Calculated properties

## ordered Ta0.5Nb0.5N (P3m1)
rSCAN results
mean density of states in a window of roughly ±0.4 eV centred on EF: 0.168 states/eV per atom

## yttrium scandium gallium nitride YScGa4N6 (Cm), -1.2% biaxial strain in the (001) plane
DFT (PBE) results
directional harmonic mean hole mass ⟨1/mh*⟩⁻¹: 1.395 m₀
energy relative to the unstrained structure: 3.543 meV/atom
mean in-plane stress σ∥ (positive = tensile): -3.349 GPa

## manganese selenide (R-3m), -1% biaxial strain in the (0001) plane
DFT (PBE) results
cell volume per atom: 19 Å³ per atom
measured: unstrained MnSe (P63mc): volume = 24.70 Å³/atom (diffraction)

## Ta3AlC2 MAX phase
DFT (PBEsol) results
cell volume per atom: 13 Å³ per atom
measured: volume = 13.18 Å³/atom (293 K, diffraction)

## GeSi2O6 (C2)
AM05 results
remark: doubtful: it includes the strain energy of another functional's geometry
E_f: -2.3 eV atom⁻¹

## Cd2ZnSeTe2 (Imm2), +2.25% shear strain between [010] and [001]
HSE06@PBE results
computed energy band gap: 1.5 eV

## ScNbO4 (P-4m2)
DFT (PBE) results
frequency of the lowest Γ-point optical mode (negative values denote imaginary frequencies): -147.5 cm⁻¹

## PbMgFeH6 (F-43m), at 4 GPa
DFT (PBE) results
conduction-band effective mass: 0.77 m₀